1. cubic CaSO₄ in F4̄3m, #216, uniaxial ε_[111] = +2%, ε_⊥ = 0: HSE06 calculated E_g 6.5 eV
2. LaTiO2S in P4/mmm, at 6 GPa: LDA calculated E_g 0.0 eV
3. orthorhombic Bi₂Se₃ in Pnma, #62, (010)-plane biaxial strain: -1.5%: HSEsol calculated E_g 1.2 eV [measured: unstrained Bi2Se3 (trigonal layered, R-3m): band gap 0.2 eV (optical measurement)]
4. tetragonal Ga₃PAs₂ in I4̄m2, #119: HSE06 calculated E_g 2.0 eV